DFT results

Compound; Space group; System; Functional; Volume per atom [A^3/atom]; lab value
Mg3PdPt4; Pbam; -; r2SCAN meta-GGA; 15.3; -
Hf3IrGa5; P-62m; -; r2SCAN meta-GGA; 16.9; -
Ni31Ge6Si6; P3; -; r2SCAN meta-GGA; 11.0; -
monoclinic Ge4 Mo3 U2; P2₁/c; -; r2SCAN meta-GGA; 18.0; -
trigonal Li2 N2 Zr1; P3̄m1; -; r2SCAN meta-GGA; 10.1; -
trigonal Ni1 Se2; P3̄m1; -; r2SCAN+rVV10; 18.0; Ni1 Se2 (Pa-3): volume = 17.65 Å³/atom (diffraction)
cubic Hf1 K2 O6 Te1; Fm3̄m; -; r2SCAN+rVV10; 12.7; -
CaAl2Si2-type BaMg₂As₂; -; -; HSE06 hybrid DFT; 27.0; -
Mg3Si2O5(OH)4; P31m; -; r2SCAN meta-GGA; 9.9; volume = 9.95 Å³/atom (diffraction)
tetragonal Au1 Hf2 Ir5; P4/mmm; -; r2SCAN meta-GGA; 15.6; -
cubic Na1 O2 Sc1; Fd3̄m; -; r2SCAN meta-GGA; 11.5; Na1 O2 Sc1 (R-3m): volume = 11.77 Å³/atom (diffraction)
orthorhombic Bi2 Mg1; Cmce; spin polarization neglected; r2SCAN meta-GGA; 32.1; -
BaZrGe3O9; P-6c2; -; r2SCAN meta-GGA; 15.7; -
orthorhombic Be1 O2 Zn1; Pmc2₁; -; r2SCAN+rVV10; 9.0; -
tetragonal In1 O4 Sb1; P4̄2₁m; -; optB86b-vdW; 12.5; -
CsNaWO4; I-4; -; r2SCAN meta-GGA; 22.5; -
PbBiO2Br; Cmcm; -; HSE06+D3; 19.7; -
tetragonal Cd1 I1 In1 O6; P4₂nm; -; HSE06+D3; 12.4; -
orthorhombic F1 N1 Zr1; Pnma; -; r2SCAN+D4; 12.0; -
alpha-Mg2P2O7; P21/c; -; r2SCAN meta-GGA; 10.9; volume = 10.82 Å³/atom (296 K, diffraction)
trigonal Cu2 P2 Th1; P3̄m1; -; DFT-LDA; 17.1; volume = 18.18 Å³/atom (diffraction)
cubic Br1 Se1 W1; F4̄3m; -; r2SCAN meta-GGA; 22.4; -
orthorhombic In5 Lu3; Cmcm; -; GGA-PBE; 25.0; -
B2 TiZn; Pm-3m; -; r2SCAN meta-GGA; 15.2; -
monoclinic H1 La6 Ni8; C2; spin polarization neglected; r2SCAN meta-GGA; 20.4; -
tetragonal Au4 Hf8 K1 Os6; P4/mmm; -; r2SCAN meta-GGA; 20.3; -
orthorhombic O3 Ti1 Tl2; Cmcm; -; r2SCAN+rVV10; 17.4; -
1T-LiTiS2; P-3m1; -; r2SCAN+rVV10; 15.9; volume = 16.03 Å³/atom (diffraction)
cubic Lu1 Zr3; Pm3̄m; -; GGA-PBE; 24.3; -
orthorhombic Cs1 F7 Pb1 Zr1; Cmc2₁; -; r2SCAN meta-GGA; 18.9; -
PbMg(BO3)2; R-3; -; HSE06+D3; 9.9; -
glaserite-type K₃TmV₂O₈; -; -; r2SCAN meta-GGA; 16.0; volume = 16.29 Å³/atom (293 K, diffraction)